We ran r2SCAN on tetragonal LaOsSi3 (I4mm) and found that its total magnetic moment per atom is 0.0 μB per atom.
When tetragonal Cs2Pd3F12 (P-4m2) is calculated with r2SCAN, the mean atomic volume is 18 Å^3/atom.
We ran r2SCAN on monoclinic ZnNH (Cc) and found that its total magnetic moment per atom is 0.0 μB per atom.
We ran HSE06+D3 on trigonal Pt2GeS6 (P-31m) and found that its calculated minimum direct energy gap is 1.62 eV, its ρ_calc is 6.68 g/cm^3 and its signed distance to the hull of all other phases (positive above) is -25 meV/atom.
When rhombohedral BaSnF6 (R-3) is calculated with r2SCAN+rVV10, the ρ_calc is 5.41 g/cm^3, the signed distance to the hull of all other phases (positive above) is -121 meV/atom and the cohesive energy per atom is 4.80 eV per atom.
When trigonal NiTiF6 (P-31c) is calculated with r2SCAN+U, the mean atomic volume is 12 Å^3/atom.
When orthorhombic RbSrCl3 (Pnma) is calculated with r2SCAN+rVV10, the total magnetic moment per atom is 0.0 μB per atom.
We ran PBE on cubic Rh2FeGa (Fm-3m) and found that its total magnetic moment per atom is 1.1 μB per atom.
When trigonal MnFeSe2 (P-3m1) is calculated with r2SCAN, the mean atomic volume is 19 Å^3/atom.
When cubic Ir6Ga2B (Fm-3m) is calculated with PBE, the total magnetic moment per atom is 0.0 μB per atom.
We ran r2SCAN on hexagonal LuCo4B (P6/mmm) (no spin) and found that its formation energy is -0.1 eV per atom.
When tetragonal TiNF (P4/nmm) is calculated with HSE06, the calculated minimum direct energy gap is 2.31 eV and the ρ_calc is 3.64 g/cm^3.
We ran r2SCAN+rVV10 on Tl2Mg(CO3)2 (R-3) and found that its mean atomic volume is 14 Å^3/atom.
When Fe3IrP8 (P2/m) is calculated with r2SCAN (remark: the magnetic order is undecided), the total magnetic moment per atom is 0.1 μB per atom.
We ran r2SCAN on hexagonal Au2Ga2Sn (P63/mmc) and found that its rigidity modulus is 23 GPa and its Young's modulus is 64 GPa.
We ran r2SCAN on monoclinic Cs3AuF6 (C2/m) and found that its mean atomic volume is 23 Å^3/atom.
We ran r2SCAN on orthorhombic Ba3CuMnSbO9 (Cmc21) and found that its largest atomic magnetic moment is 2.13 Bohr magnetons, its net magnetization is 0.00 T and its energy change from FM to the most stable non-FM ordering is -29.5 meV per magnetic atom.
We ran r2SCAN on rhombohedral Li8Sn (R-3) and found that its mean atomic volume is 19 Å^3/atom.
We ran r2SCAN on rhombohedral TiNiSi (R3m) and found that its mean atomic volume is 14 Å^3/atom. Measurements on TiNiSi (Pnma) find a volume of 13.19 Å³/atom (diffraction).
When AcThPS3 (P21/m) is calculated with HSE06, the calculated minimum direct energy gap is 0.79 eV.
We ran PBE on hexagonal KClO4 (P6222) and found that its total magnetic moment per atom is 0.0 μB per atom.
When orthorhombic Tl2Cd2Te3 (Pnnm) is calculated with r2SCAN, the formation energy is -0.5 eV per atom.
When orthorhombic KEuNb2O6 (Imm2) is calculated with r2SCAN, the formation energy is -3.0 eV per atom.
When VF2 (P-3m1) is calculated with r2SCAN+rVV10, the energy change from FM to the most stable non-FM ordering is -16 meV per magnetic atom.
We ran r2SCAN+rVV10 on monoclinic Tl4HgSeS2 (Cc) and found that its total magnetic moment per atom is 0.0 μB per atom.
We ran r2SCANh on BaSrS2 (P4/mmm) and found that its total magnetic moment per atom is 0.0 μB per atom.
We ran r2SCAN+rVV10 on trigonal Mg3As2 and found that its mean atomic volume is 21 Å^3/atom. As measured, Mg3As2 (Pn-3m) has a volume of 22.70 Å³/atom (diffraction).
We ran PBE on tetragonal Hf2Co (I4/mcm) and found that its rigidity modulus is 30 GPa and its Young's modulus is 84 GPa.
When rhombohedral CsRbHg3In (R3m) is calculated with r2SCAN, the total magnetic moment per atom is 0.0 μB per atom.
We ran r2SCAN on AgBaF4 (Cmc21) and found that its largest atomic magnetic moment is 0.43 Bohr magnetons, its net magnetization is 0.00 T and its energy change from FM to the most stable non-FM ordering is -66 meV per magnetic atom.
When orthorhombic SrLaMnO4 (Cmmm) is calculated with r2SCAN+U+rVV10, the formation energy is -3.1 eV per atom.
When tetragonal MnBr2 (I-42d) is calculated with r2SCAN+rVV10, the formation energy is -1.1 eV per atom. As measured, MnBr2 (hexagonal, P-3m1) has a formation enthalpy of -384.9 kJ/mol, or -1.33 eV/atom (298 K).